crystal & space group & system & theory & theoretical direct band gap [eV] & measured \\
\hline
beta-cristobalite SiO$_2$ & I$\bar{4}$2d, #122 & - & DFT-LDA & 5.712 & SiO2 (P42/mnm): optical gap 8.75 eV (single crystal, 290 K, optical absorption threshold) \\
zinc-blende GaAs & F-43m & at 4 GPa & HSE06@PBE & 1.713 & GaAs (F-43m) at ambient pressure: band gap 1.4 eV (300 K) \\
antifluorite Li2S & Fm-3m & +2.4% biaxial strain in the (111) plane, other dimensions held & GW (G0W0 from PBE) & 5.759 & - \\
antifluorite Na$_2$S & - & 1.5 GPa & GW (G0W0 from PBE) & 4.430 & - \\
Nowotny–Juza LiZnAs & - & 8 GPa & r2SCAN+rVV10 & 1.830 & LiZnAs (F-43m) at ambient pressure: band gap 1.5 eV (direct) \\
RbLuS2 & R-3m & with the lattice vectors of RbLaS2 & DFT-LDA & 2.656 & - \\
zincblende AlP & - & - & HSE06 hybrid DFT & 4.198 & smallest direct gap 3.62 eV (zincblende, 298 K) \\
2H-SnS$_2$ & - & (0001) plane strained biaxially by -1% & PBE+D3(BJ) & 1.870 & unstrained SnS2 (P-3m1): smallest direct gap 2.88 eV (optical measurement) \\